First-principles data

ordered Sc0.5In0.5N [P4/mmm, no. 123]; LAK (remark: without LO-TO splitting); maximum zone-center phonon frequency (no LO-TO splitting) 521 cm⁻¹
AlTaO4 [Cmmm, no. 65]; GW (G0W0 from PBE); calculated minimum direct band gap 3.540 eV
Ag2Nb2O3Se3 [R3, no. 146]; SevenNet-l3i5 (machine-learned potential); cell volume per atom 19.1 A^3/atom
LaPtAl3 [I4mm]; PET-MAD-S 1.6 (machine-learned potential); compression modulus 80 GPa
AgCu2Al [R3m, no. 160]; rSCAN; near-Fermi-level density of states (DOS, window half-width ≈ 0.2 eV) 0.260 states/eV per atom
ScAlSe3 [P63/mmc]; SevenNet-l3i5 (machine-learned potential) (remark: without LO-TO splitting); maximum zone-center phonon frequency (no LO-TO splitting) 339 cm⁻¹
Li3PS4 [I-42m, no. 121], uniaxial strain ∥ [110]: +1%; RPBE+D3 (remark: doubtful); harmonic average of the effective mass of holes over crystal directions 1.272 m0
wurtzite CuCl [P63mc, no. 186], uniaxial strain ∥ [11-20]: -2%; SevenNet-l3i5+D3(BJ) (machine-learned potential); cell volume per atom 18.7 A^3/atom; vs lab value: unstrained CuCl (P63mc): volume = 21.25 Å³/atom (diffraction)